Simulation summary

We ran DFT (PBE) on half-Heusler TiPtGe and found that its computed direct gap E_g,dir is 1.752 eV.
We ran DFT (PBE) on cubic magnesium hexafluorozirconate (at 10 gigapascals) (remark: without LO-TO splitting) and found that its top zone-centre optical mode is 731 cm-1.
As measured, BiSCl (Pnma) has a volume of 25.33 Å³/atom (diffraction). When demicheleite-(Cl) (bismuth sulfochloride) is calculated with PBE+D3(BJ), the volume is 25 A^3/atom.
When LiSb in P4/mmm is calculated with DFT (LDA), the volume is 20 A^3/atom.
When In2GaSe2S2 in P3m1, trigonal (at 4 gigapascals) is calculated with DFT (LDA), the volume is 23 A^3/atom.
Experiment gives MgNd2Cu2 (P4/mbm) a volume of 23.26 Å³/atom (diffraction). We ran MACE-MPA-0 (machine-learned potential) on MgNd2Cu2 in P4/mbm, tetragonal and found that its volume is 23 A^3/atom.
We ran RPBE on La3Si2N3O4 in Immm, orthorhombic and found that its computed E_gap is 1.0 eV.
We ran PW91 on Y2NiSiS6 in P4/mmm and found that its computed E_gap is 0.0 eV.